First-principles data

At the HSE06 level, InBiO<sub>2</sub> [R-3m, #166] shows a calculated band gap of 0.00 eV.
According to HISS, CdCN2 [R-3m] has a calculated band gap of 4.26 eV.
At the r²SCAN level, HHgOF [Pmn21] shows a calculated band gap of 0.64 eV.
At the HSEsol level, BaIr<sub>2</sub>As<sub>2</sub> (101) [I4/mmm, #139] (15.4 Å thick) shows a calculated band gap of 0.00 eV.
At the HSE06 level, Ag<sub>2</sub>Al<sub>2</sub>Se<sub>3</sub>S [C2, #5] shows a calculated band gap of 2.54 eV.
At the DD-RSH-CAM level, Na<sub>3</sub>Sr<sub>3</sub>P<sub>2</sub>Sb [P-62m, #189] shows a calculated band gap of 1.56 eV.
At the HSE06 level, Sc<sub>4</sub>IrCu<sub>2</sub>In [R-3m, #166] shows a calculated band gap of 0.00 eV.
According to r2SCAN+rVV10, an ultrathin sheet of Sn<sub>2</sub>PtSe<sub>6</sub> [P-31m, #162] (1 ML) has a calculated band gap of 1.72 eV.
According to r²SCAN, Ir<sub>6</sub>Al<sub>2</sub>B (111) [Fm-3m, #225] (9.1 Å thick) has a calculated band gap of 0.00 eV.
According to PBEsol+SOC, NdCoGe<sub>2</sub> [Cmcm, #63] has a calculated band gap of 0.00 eV.
At the HSE06 level, a (11-20) film of RbMgCrBr6 (about 10 Å thick, with Cl for the outermost Br) shows a calculated band gap of 2.59 eV.
According to HISS+SOC, a film, in (010) orientation, of Tl<sub>2</sub>Se<sub>5</sub> (≈12-Å-thick layer) has a calculated band gap of 0.92 eV.
According to HSE06, the (11-20) surface of Co3PdNi [R3m] (5.1 Å film) has a calculated band gap of 0.00 eV.
According to r²SCAN, SrSnTeO<sub>6</sub> (11-20) [P312, #149] (10.7 Å thick) has a calculated band gap of 2.27 eV.
According to vdW-DF2, ordered IrIn<sub>0.2</sub>Ga<sub>0.8</sub> [P4/mmm, #123] has a calculated band gap of 0.00 eV.
At the PBEsol level, ordered InAs<sub>0.5</sub>Sb<sub>0.5</sub> (100) [P4/nmm, #129] (11.3 Å thick) shows a calculated band gap of 0.00 eV. As measured, InAs0.5Sb0.5 (alloy, zinc blende, F-43m) has a band gap of 0.11 eV (film, 5 K, magneto-infrared transmission).